DFT results

Calculations on YCo2Ge2 [I4/mmm] with GGA-PBE yield a V/N of 16 Å3/atom. With GGA-PBEsol, we obtain for cubic BZO (+2.4% axial strain in the [111] direction) a me* of 0.47 mₑ. Calculations on Mg3Lu [Pm-3m] with r2SCAN+rVV10 yield a density of states within about 0.2 eV of the Fermi energy of 0.698 states/eV per atom, an average Fermi velocity of 5.835 10⁵ m/s, a GH of 14.46 GPa, an isotropic Young's modulus in the Voigt–Reuss–Hill (VRH) scheme of 39.13 GPa, an elastic modulus C11 of 44.89 GPa and an elastic modulus C12 of 44.01 GPa. Calculations on ZrW2MoN4 [P2/m] ((001) biaxial strain, ε = -3%) with r²SCAN yield a density of states within about 0.2 eV of the Fermi energy of 0.391 states/eV per atom. With r²SCAN, we obtain for Hf2As2S [P-3m1] a me* of 0.36 mₑ. Calculations on Fe2Co4PbSi [R-3m] (+0.5% biaxial strain in the (0001) plane) with GGA-PBE yield a strain along the (0001) plane normal of -0.630 %. Calculations on VPt3BSi3 [P63/m] with GGA-PBE yield a V/N of 14 Å3/atom. With DFT-LDA, we obtain for SrCrSi2 [I4/mmm] (4 GPa) a density of states within about 0.2 eV of the Fermi energy of 0.488 states/eV per atom. With BLYP, we obtain for Au2ZnSiS4 [I-42m] (remark: doubtful) a directionally averaged hole effective mass (harmonic mean) of 0.235 mₑ. With HSE, we obtain for TiGeO4 [Cmmm] a calculated VBM–CBM gap of 2.8 eV. With MACE-MPA-0 (machine-learned potential), we obtain for PbSi3C4 [P3m1] a V/N of 12 Å3/atom. With GGA-PBE, we obtain for rhodochrosite (manganese(II) carbonate) a largest local spin magnetic moment μ_spin of 4.818 μB. As measured, it has an ordered moment of 5 μB (calcite, for Mn). Calculations on HfZr2N3 [P-3m1] with TPSS yield a V/N of 12 Å3/atom. Calculations on cubic zirconium monocarbide with GGA-PBE yield a density of states within about 0.2 eV of the Fermi energy of 0.154 states/eV per atom and an average Fermi velocity of 5.636 10⁵ m/s. With DFT-LDA, we obtain for ordered MgS0.5Se0.5 [P-4m2] (+1.6% axial strain in the [001] direction) a total energy per atom referenced to zero strain of 0.506 meV per atom and a σ (uniaxial, tension positive) of 0.432 GPa. Calculations on tetragonal barium titanium oxide [P4mm] ((110) biaxial strain, ε = +2%) with MACE-MPA-0+D3(BJ) (machine-learned potential) (remark: without LO-TO splitting) yield an ω_max(Γ) of 550 cm-1. Experiment gives unstrained BaTiO3 (P4mm) a highest zone-centre phonon of 515 cm⁻¹ (single crystal, Raman). Calculations on ordered Ga0.875Al0.125As [P-4m2] with GGA-PBE (remark: doubtful: it includes the strain energy of another functional's geometry) yield a formation energy of -0.4 eV atom⁻¹. Calculations on In2GaP2Bi [P3m1] ((0001) biaxial strain, ε = -1.5%) with r²SCAN yield a V/N of 27 Å3/atom. Calculations on Cd2ZnS2Se [Imm2] (-1.2% axial strain in the [010] direction) with PET-MAD-S 1.6+D3(BJ) (machine-learned potential) yield a total energy per atom referenced to zero strain of 0.574 meV per atom and a σ (uniaxial, tension positive) of -0.662 GPa. With BLYP, we obtain for B4AlNAs4 [R3m] (in the unit cell of B4AlNP4) a calculated min. direct gap of 1.792 eV. With GGA-PBEsol, we obtain for lanthanum lutetium oxide (LaLuO3) [C2/m] (-1% axial strain in the [100] direction) a me* of 1.19 mₑ. Calculations on B2NP [P-6m2] with GFN1-xTB (tight binding) (remark: doubtful: it relaxed to a cell whose proportions differ from the given one's by over 8%) yield a GH of 18.17 GPa, an isotropic Young's modulus in the Voigt–Reuss–Hill (VRH) scheme of 51.60 GPa, an elastic modulus C11 of 402.7 GPa, an elastic modulus C12 of 392.1 GPa, an elastic modulus C13 of 12.03 GPa and an elastic modulus C33 of 30.93 GPa. With PET-MAD-S 1.6 (machine-learned potential), we obtain for PbMgSSe [R3m] a V/N of 28 Å3/atom. With GGA-PBE, we obtain for ScMgBiSb [P4/nmm] a volumetric mass density of 6.514 g/cc, a mean distance to the closest neighbouring atom of 3.062 angstrom, a cell parameter a of 4.422 angstrom, a unit cell dimension c of 10.43 angstrom and an avg. NN distance at the Sc site (12 neighbors) of 3.370 angstrom. Calculations on zinc-blende ZnSe [F-43m] (+1.2% uniaxial strain along [110]) with MACE-MPA-0 (machine-learned potential) yield a total energy per atom referenced to zero strain of 0.747 meV per atom and a σ (uniaxial, tension positive) of 0.835 GPa. With PBE+D3, we obtain for Ga3P2As [P3m1] a V/N of 22 Å3/atom. With PBEsol0, we obtain for NbMnCoAl [F-43m] ((001) biaxial strain, ε = -1%) (remark: doubtful: the step to a band edge, which was taken from another method's bands, may not hold here) a calculated VBM–CBM gap of 1.8 eV. With GGA-PBE, we obtain for Sr2TiSnO6 [I4/m] a cell parameter a of 5.655 angstrom, a unit cell dimension c of 8.117 angstrom, a volumetric mass density of 5.601 g/cc, a mean distance to the closest neighbouring atom of 2.117 angstrom, a smallest first-neighbour distance of titanium of 1.977 angstrom and a longest center-to-vertex distance in the Ti coordination polyhedron of 1.979 angstrom. With vdW-DF-cx, we obtain for TiNbRu4 [F-43m] (remark: doubtful: it includes the strain energy of another functional's geometry) a formation energy of -0.1 eV atom⁻¹. Calculations on La2OSe2 [P21/c] ((001) biaxial strain, ε = -1.6%) with GGA-PBEsol yield a total energy per atom referenced to zero strain of 5.055 meV per atom and an avg. in-plane stress (+ = tension) of -2.108 GPa. With GGA-PBE, we obtain for V2MnCoAs2 [R3m] ((11-20) biaxial strain, ε = -3%) a cell parameter a of 3.858 angstrom, a unit cell dimension c of 18.44 angstrom, a volumetric mass density of 7.458 g/cc, a mean distance to the closest neighbouring atom of 2.300 angstrom, a smallest first-neighbour distance of manganese of 2.230 angstrom and a longest center-to-vertex distance in the Mn coordination polyhedron of 2.433 angstrom. Calculations on WMo2 [P-3m1] ((0001) biaxial strain, ε = +2.4%) with AM05 yield a density of states within about 0.2 eV of the Fermi energy of 0.583 states/eV per atom and an average Fermi velocity of 7.031 10⁵ m/s.